Calculated properties

PBEsol run on Ga4AlAs5 in Imm2, -0.75% uniaxial strain along [100] finished: computed bandgap = 0.6 eV; vs experimental value: Al0.2Ga0.8As (alloy, F-43m): band gap 1.76 eV (film, low temperature, -400 mV bias, photocurrent onset)
PBE run on Zr₂Ni₂In in P4/mbm finished: net magnetization = 0.0 Bohr magnetons per atom
PET-MAD-S 1.6 (machine-learned potential) run on Mg₆SeTe₅ in Cm (remark: without LO-TO splitting) finished: highest Γ-point phonon frequency = 289 cm⁻¹
PET-OMat-S (machine-learned potential) run on iron monoantimonide in Cmcm, biaxially strained by +0.5% in the (001) plane finished: strain energy E_s = 0.406 meV/atom, ⟨σ_∥⟩ (tension positive) = 0.730 GPa
HSE06@PBE run on In₂GeSiO₇ in Cm, biaxially strained by -2% in the (001) plane finished: computed lowest direct bandgap = 4.551 eV
PBEsol run on Au₆CdZrSe₆ in R3, at 2 GPa finished: cell parameter a = 7.376 angstrom, calculated density = 10.07 g cm⁻³, average nearest-neighbor distance = 2.558 angstrom, shortest Zr nearest-neighbour distance = 2.656 angstrom, change in cell volume = -9.698 %
BLYP+D3 run on Zn5C2Te in P-62m (remark: without LO-TO splitting) finished: highest Γ-point phonon frequency = 783 cm⁻¹
PBEsol run on Pb2FeSnO6 in P4/mmm finished: computed bandgap = 0.0 eV
PET-OMAD-S (machine-learned potential) run on ordered HgS₀.₈₇₅Se₀.₁₂₅ in P3m1 (remark: without LO-TO splitting) finished: highest Γ-point phonon frequency = 282 cm⁻¹
PBE run on LuLaRu₆Sn₄ in P6/mmm, at 3 GPa (remark: doubtful) finished: N(E) within ~0.4 eV of E_F = 1.052 states/eV per atom
PET-OMAD-S (machine-learned potential) run on InB₅AsSb₅ in Cm finished: lowest q = 0 optical phonon frequency ν_opt (minus sign if imaginary) = 49.16 cm⁻¹
r2SCAN run on CdSn₂O₃ in C2/m, uniaxial strain ∥ [010]: +2.4% finished: computed bandgap = 1.4 eV
r2SCAN run on ordered Zr₀.₅Ti₀.₅O₂ in P4̄m2 finished: computed bandgap = 2.8 eV; vs experimental value: Zr0.5Ti0.5O2 (alloy, Pbcn): band gap 3.65 eV (diffuse reflectance at room temperature)
PBE run on Li₃AuCl₄ in I4/mmm finished: cell volume per atom = 19 Å3/atom
r²SCAN+rVV10 run on nickel phosphorus triselenide in R3, biaxially strained by -0.75% in the (0001) plane finished: hole effective mass (harmonic mean over directions) = 1.125 m0, highest spin moment of any atom = 1.281 μB, strain energy E_s = 1.303 meV/atom, ⟨σ_∥⟩ (tension positive) = -1.246 GPa
LDA run on ordered In₀.₇₅Ga₀.₂₅As in P4̄3m finished: cell volume per atom = 26 Å3/atom
PBEsol run on Ga2AlPAs2 in Imm2 finished: E_form = -0.4 eV per atom
MACE-MPA-0 (machine-learned potential) run on ScIn₂N₃ in Cmc2₁, uniaxial strain ∥ [001]: -1% finished: cell volume per atom = 16 Å3/atom
PBEsol run on TaNb₂WC₄ in Pmm2 finished: E_form = -0.2 eV per atom
PBEsol run on scandium orthoaluminate in R32, uniaxial strain ∥ [0001]: +1% finished: cell volume per atom = 10 Å3/atom; vs experimental value: unstrained ScAlO3 (Pnma): volume 9.30 Å³/atom (diffraction)
PBE run on TiFeO₃ in R3m (remark: doubtful) finished: m_e* = 2.92 m0
PBEsol run on SrPdGa₃ in Cmcm, uniaxial ε_[100] = +3%, ε_⊥ = 0 finished: N(E) within ~0.2 eV of E_F = 0.311 states/eV per atom, strain energy E_s = 6.171 meV/atom, uniaxial stress (tension positive) = 3.159 GPa
PBEsol run on Ga2NSb in P3m1 finished: cell volume per atom = 18 Å3/atom
PBE run on Bi₂RuFeO₆ in R3, biaxially strained by -1.6% in the (0001) plane finished: N(E) within ~0.2 eV of E_F = 0.709 states/eV per atom, degree of spin polarisation around E_F = 32.49 %, highest spin moment of any atom = 3.676 μB, strain energy E_s = 4.526 meV/atom, ⟨σ_∥⟩ (tension positive) = -3.463 GPa